MACE-MPA-0 (machine-learned potential) predicts that InAl4As4Sb (space group R3m) has a shear modulus (VRH average) of 27.28 GPa, an E_VRH of 71.70 GPa, an elastic stiffness coefficient c11 of 107.2 GPa, an elastic stiffness coefficient c12 of 44.29 GPa, an elastic stiffness coefficient c13 of 38.92 GPa and an elastic stiffness coefficient c33 of 120.3 GPa. HSE06 predicts that Al4Co5Sn (space group #123) has a density of electronic states g(E) within roughly 0.2 eV on either side of the Fermi level of 0.176 states/eV per atom. MACE-MPA-0 (machine-learned potential) gives Hf2Se10TiZr2 (space group #160) a volume of 21.6 Å^3/atom. MACE-MPA-0 (machine-learned potential) gives AlFe8Ti3 (space group #156) a shear modulus (VRH average) of 68.43 GPa, an E_VRH of 172.1 GPa, an elastic stiffness coefficient c11 of 213.3 GPa, an elastic stiffness coefficient c12 of 70.02 GPa, an elastic stiffness coefficient c13 of 65.25 GPa and an elastic stiffness coefficient c33 of 238.9 GPa. r²SCAN+D3(BJ) gives C5H5Br2N (space group Pca21) (at 6 GPa) a volume of 10.4 Å^3/atom. Measurements on C5H5Br2N (Pca21) at ambient pressure find a volume of 13.59 Å³/atom (293 K, diffraction). HSE06 predicts that Ba2O6PbTa (space group #123) has a volume of 15.4 Å^3/atom. PBEsol gives Cr5Mo2 (space group #139) a density of electronic states g(E) within roughly 0.2 eV on either side of the Fermi level of 0.772 states/eV per atom. vdW-DF gives HfNbSe6Sr2 (space group #123) a density of electronic states g(E) within roughly 0.2 eV on either side of the Fermi level of 0.329 states/eV per atom.